Simulation summary

[DFT (r2SCAN)] intermetallic ReRh2Pt2(10-1) slab (space group C2/m, monoclinic): WF = 4.88 eV
[DFT (r2SCAN)] intermetallic YVFe11 (space group Imm2, orthorhombic): bulk modulus K = 144 GPa
[DFT (r2SCAN)] intermetallic MnFe2Co3 (space group P4/mmm, tetragonal): magnetic moment = 2.33 μB/atom
[hybrid DFT (HSE06)] palladium(II) selenide (space group P4_2/mbc, tetragonal): calculated E_g = 0.92 eV [experiment: PdSe (B34, P42/m): band gap 0.2 eV (polycrystal, thermal gap, n-type)]
[r2SCAN+U] Co2Te3O8 (space group C2/c, monoclinic): magnetic moment = 0.00 μB/atom
[DFT (r2SCAN)] ScAl2CON (space group R3m), (01-15) surface (remark: may be polar): specific surface energy = 2.32 J/m²
[DFT (r2SCAN)] Co4InGe3 (cobalt indium germanide) (space group R3, rhombohedral), (10-11) slab: specific surface energy = 1.14 J/m²
[DFT (r2SCAN)] Sc2Ni2Si3 (space group Cmcm), (112) surface, no spin: specific surface energy = 1.54 J/m²
[r2SCAN+rVV10] KAg2Cl3 (potassium silver chloride) (space group P-3m1, trigonal): crystal density = 4.29 g cm⁻³, signed distance to the hull of all other phases (positive above) = 24 meV/atom, cohesion energy = 3.05 eV/atom
[DFT (r2SCAN)] L12 Mn3Sb (space group Pm-3m): heat of formation = -0.08 eV/atom
[DFT (r2SCAN)] Y2Co2SiC (space group Immm, orthorhombic): magnetic moment = 0.00 μB/atom
[GW (G0W0 from r2SCAN)] rock-salt sodium chloride (space group Fm-3m, cubic): calculated E_g = 8.62 eV [experiment: band gap 8.75 eV]
[DFT (r2SCAN)] La2OsB10 (space group Pbam): heat of formation = -0.61 eV/atom
[DFT (r2SCAN)] CsSc5Se8 (cesium scandium selenide) (space group C2/m, monoclinic): crystal density = 4.48 g cm⁻³, signed distance to the hull of all other phases (positive above) = -9 meV/atom, cohesion energy = 4.90 eV/atom
[DFT (r2SCAN)] intermetallic Y3Ni3Ga8 (space group Immm, orthorhombic): crystal density = 7.01 g cm⁻³, signed distance to the hull of all other phases (positive above) = 31 meV/atom, cohesion energy = 4.13 eV/atom, electronic density of states at the Fermi level N(E_F) = 0.39 per eV per atom
[DFT (r2SCAN)] Y5AsSe4 (space group Immm, orthorhombic): volume = 24.0 Å³/atom
[hybrid DFT (HSE06)] C2H6SeSCl2 (space group P2_1, monoclinic): calculated E_g = 3.80 eV
[r2SCAN+U] Pb3Fe2F12 (lead iron fluoride) (space group P-1, triclinic): site magnetic moment (max.) = 4.07 Bohr magnetons, magnetization = 0.00 T, energy of the lowest non-ferromagnetic order relative to the ferromagnetic state = -42 meV per magnetic atom
[DFT (r2SCAN)] intermetallic MnCuAl2(213) slab (space group I4/mmm, tetragonal): WF = 4.41 eV
[spin-polarised G0W0 from HSE06 (with PBEsol+U's spin-orbit coupling added)] iron(II,III) oxide (space group Cmcm, orthorhombic): energy separation between spin-up and spin-down conduction band minima from one-shot GW on HSE06 with spin-orbit interaction = 0.00 eV, HSE06+G0W0 band gap with spin-orbit coupling = 1.33 eV, energy of the lowest unoccupied d state above the CBM (G0W0 on HSE06, with SOC) = 0.00 eV
[hybrid DFT (HSE06)] BaAl2As2O7 (space group R32, rhombohedral): calculated E_g = 5.66 eV
[DFT (r2SCAN)] Ba2SrWO6 (barium strontium tungsten oxide) (space group C2/m, monoclinic): heat of formation = -3.00 eV/atom
[DFT (r2SCAN)] NaScZrO4 (sodium scandium zirconium oxide) (space group Pmc2_1, orthorhombic): crystal density = 4.35 g cm⁻³, signed distance to the hull of all other phases (positive above) = 15 meV/atom, cohesion energy = 6.53 eV/atom
[hybrid DFT (HSE06)] Ba4Bi2O9 (barium bismuth oxide) (space group P6_3/mmc, hexagonal): calculated E_g = 3.35 eV
[DFT (r2SCAN)] intermetallic DyFe5Al7 (space group Imm2, orthorhombic) (remark: 4f moments left out): site magnetic moment (max.) = 2.69 Bohr magnetons, magnetization = 0.65 T, magnitude of the spin polarization at the Fermi level = 26 %, energy of the lowest non-ferromagnetic order relative to the ferromagnetic state = 14 meV per magnetic atom [experiment: DyFe5Al7 (alloy, I4/mmm): saturation moment per atom 0.1615 μB (2 K, magnetization along the easy [100] axis)]
[AFQMC on cohesion (against r2SCAN)] ZnBeSn2N4 (zinc beryllium tin nitride) (space group I-4, tetragonal): ΔE_coh (AFQMC − DFT) = 0.05 eV/atom
[DFT (r2SCAN)] RuAl12 (space group Im-3): heat of formation = -0.18 eV/atom
[DFT (r2SCAN)] CsCl-type calcium telluride: volume = 30.1 Å³/atom [experiment: CaTe (Fm-3m): volume 31.93 Å³/atom (diffraction)]
[DFT (r2SCAN)] Co2ZnSi (cobalt zinc silicide) (space group P4/mmm, tetragonal): heat of formation = -0.27 eV/atom
[DFT (r2SCAN)] DyCo3NiC (dysprosium cobalt nickel carbide) (space group P6/mmm, hexagonal): crystal density = 9.68 g cm⁻³, signed distance to the hull of all other phases (positive above) = 130 meV/atom, electronic density of states at the Fermi level N(E_F) = 0.73 per eV per atom
[DFT (r2SCAN)] β-cobalt aluminide(211) slab: WF = 4.57 eV
[r2SCAN, with a whole hole] scandium(III) sulfide (space group R-3c, rhombohedral), element: S, hole: whole: position of the first maximum in the first derivative of the full-core-hole S K-edge XAS spectrum = 2470.2 eV, full-core-hole first-peak position in S 1s XAS = 2472.6 eV, X-ray absorption cross section at the first maximum of the sulfur K edge in the full-core-hole approximation = 0.117 Mb, energy of the strongest S K-edge peak (full core hole) = 2477.6 eV